First-principles data

defect stannite HgIn₂Te₄ by r²SCAN0 => electronic permittivity 8.09; vs lab value: electronic permittivity = 8.57 (defect stannite, single crystal, in the basal plane, 300 K, infrared reflectivity)
ZnSe by RPBE => highest phonon at Γ with LO-TO splitting 228 cm⁻¹, LO phonon at Γ 228 cm⁻¹; vs lab value: zone-centre LO phonon = 251 cm⁻¹ (zincblende)
monazite-type SmPO₄ by HSE06 => formation energy -3.1 eV/atom; vs lab value: formation enthalpy = -1966 kJ/mol (monazite, powder, 298.15 K, high temperature drop solution calorimetry)
Ca2N (space group R-3m) by vdW-DF2, Reuss's bound, as under hydrostatic pressure => bulk modulus 32 GPa; vs lab value: bulk modulus = 45 GPa (synchrotron powder XRD in a diamond-anvil cell at room temperature)
X2-Y2SiO5 (space group C2/c) by HSE06+D3 => calculated band gap 6.7 eV; vs lab value: optical gap = 6.69 eV (8 K)
tetragonal Sc₂Co (space group I4/mcm) by PBE0 => lattice constant a 6.405 Å, lattice constant c 5.745 Å; vs lab value: a = 6.375, c = 5.616 Å (CuAl2 type)
ZnCo2O4 (space group Fd-3m) by HSE06 => highest phonon at Γ with LO-TO splitting 749 cm⁻¹
chalcopyrite CuAlSe₂, on the r2SCAN structure by PBEsol-1/2 => calculated band gap 2.3 eV; vs lab value: band gap = 2.71 eV (chalcopyrite)